Simulation summary

## Fe2Co2Al7 in I4/mmm
r2SCAN results
average volume per atom: 12.3 Å³ per atom

## Ca3CoFe12Ti16O48 in P1
r2SCAN+U results
average volume per atom: 10.5 Å³ per atom

## Ca7ZnMo8O32 in P1
r2SCAN results
average volume per atom: 12.8 Å³ per atom

## ordered MgSe0.2S0.8 in R-3m
r2SCAN+rVV10 results
average volume per atom: 18.0 Å³ per atom

## Y11RuF36 in P1
r2SCAN0 results
average volume per atom: 11.2 Å³ per atom

## K3SbTe3 in P213
r2SCAN+rVV10 results
average volume per atom: 39.1 Å³ per atom
measured: volume = 40.09 Å³/atom (diffraction)

## LaZrN2 in R-3m
r2SCAN+rVV10 results
average volume per atom: 14.5 Å³ per atom

## pyrite-type PbO2 in Pa-3
vdW-DF-cx results
average volume per atom: 13.1 Å³ per atom
measured: PbO2 (P42/mnm): volume = 13.88 Å³/atom (diffraction)